crystal	symmetry	system	experimental value	functional	remark	volume per atom [A^3/atom]
PrNi2Sb2	I4/mmm	-	-	PET-OMat-S (machine-learned potential)	not the ground state	20.5
FeLaSi	P4/nmm	+0.5% uniaxial strain parallel to [110]	-	MACE-MPA-0 (machine-learned potential)	-	19.6
CdCu₂S₂SnTe₂	Fmm2	biaxially strained by +3% in the (001) plane	-	GGA-PBEsol	-	25.3
Cd₂HgTe₃	P3m1	-	-	Stillinger-Weber (force field)	-	33.9
GaP	-	external pressure of 4 GPa	GaP (F-43m) at ambient pressure: volume = 20.24 Å³/atom (diffraction)	r2SCAN+D3(BJ)	-	19.5
B2 RuAl	Pm-3m	at 2.5 GPa	RuAl (Pm-3m) at ambient pressure: volume = 13.39 Å³/atom (diffraction)	PET-MAD-S 1.6 (machine-learned potential)	-	13.1
C₂GeMn₆Sn	P4/mmm	-	-	GGA-PBE	-	11.4
Lu₄O₁₂Ti₃	R3̄	external pressure of 8 GPa	-	MACE-MPA-0 (machine-learned potential)	-	10.7